How well do first-principles methods describe PrAuIn (P-62m)?

Volume. In the lab it is 23.93 Å³/atom (diffraction). Calculations give 24.74 Å³/atom with r2SCAN meta-GGA.